Computed values

Calculations on cubic Ba2RuZnO6 [No. 225] (uniaxial [111] strain of +2%, laterally clamped) with DFT-LDA (remark: not the ground state) yield a density of states within about 0.2 eV of the Fermi energy of 0.593 states/eV per atom, an electron spin polarization in an energy window around EF of 67.50 % and a maximum local spin moment of 1.084 μ_B. With PET-OMat-S+D3(BJ) (machine-learned potential), we obtain for orthorhombic perovskite potassium niobium oxide a volume of 13 Å3/atom. Measurements on it find a volume of 12.94 Å³/atom (diffraction).